First-principles data

PBEsol run on Ca3Ag2AuPSb2 (space group Pm) finished: theoretical band gap = 0.00 eV
HSE06 run on GaAl3Cd2Se8 (space group C2) finished: theoretical band gap = 2.82 eV
PBEsol run on Sn2CGe(100) slab (space group Pmn2_1), 3.9 Å film finished: theoretical band gap = 0.77 eV
r2SCAN run on TaInS2Se2(001) slab (space group P2_1/c), 9.5 Å film finished: theoretical band gap = 0.43 eV
PBEsol run on TiHfSi2(11-20) slab (space group R-3m), 3.8 Å film finished: theoretical band gap = 0.00 eV
PBE0@PBE run on 2H-PbI2 (space group P-3m1), sheet, 2 layers finished: theoretical band gap = 3.83 eV [experiment: bulk PbI2 (hexagonal, P-3m1): band gap 2.32 eV (298 K)]
HSE06@PBE run on trirutile Ta2MgO6 finished: theoretical band gap = 4.84 eV [experiment: band gap 4.28 eV (absorption edge in optical transmission)]
r2SCAN run on HfGeSi2O8 (space group C222) finished: theoretical band gap = 4.29 eV
PBE0 run on Zn2CdMgSeS3 (space group Cm) finished: theoretical band gap = 3.55 eV
HSE06 run on SnPtSe (space group P2_13) finished: theoretical band gap = 0.82 eV
PBE run on GaInN2 (space group R3m) finished: theoretical band gap = 0.28 eV [experiment: In0.5Ga0.5N (alloy, wurtzite, P63mc): band gap 1.75 eV (film, 295 K, optical absorption)]
PBEsol run on AlSc5N6 (space group P31m) finished: theoretical band gap = 0.58 eV
PBEsol run on anosovite-type Ta3N5 finished: theoretical band gap = 1.12 eV
r2SCAN run on WNbCN(11-20) slab (space group P3m1), 5.8 Å film finished: theoretical band gap = 0.00 eV
r²SCAN+rVV10 run on VMoO5 (space group P4/n), sheet, 2 layers finished: theoretical band gap = 0.67 eV [experiment: bulk VMoO5 (P4/n): band gap 1.6 eV (photoacoustic spectroscopy)]
MS2 run on cubic GaAs(110) slab, 16.3 Å film finished: theoretical band gap = 1.02 eV [experiment: bulk GaAs (zincblende, F-43m): band gap 1.42 eV (298 K)]
HSE06 run on InAlAsSb (space group P3m1), (11-20) surface, 10.8 Å film finished: theoretical band gap = 1.57 eV
HSE06@PBE run on GaAl2P2As(010) slab (space group Imm2), 5.9 Å film finished: theoretical band gap = 0.86 eV
HSE06@PBE run on SnHfO4 (space group P2_1/c) finished: theoretical band gap = 4.35 eV
PBEsol run on Bi2Fe2Rb (space group I4/mmm) finished: theoretical band gap = 0.00 eV
LDA run on BPS4(100) slab (space group I-4), 10.6 Å film finished: theoretical band gap = 2.08 eV [experiment: bulk BPS4 (alloy, Ibam): band gap 3.3 eV (UV-vis-NIR spectroscopy)]
RPBE run on ZnCu4 (space group I4/m) finished: theoretical band gap = 0.00 eV
HSE06@PBE run on Zn3HgS4(11-20) slab (space group P3m1), 5.8 Å film finished: theoretical band gap = 3.18 eV
LDA run on NbS2 (space group P-3m1), 2D sheet, 2 layers finished: theoretical band gap = 0.00 eV [experiment: bulk NbS2 (2H, P63/mmc): band gap 0 eV (a metal, no gap)]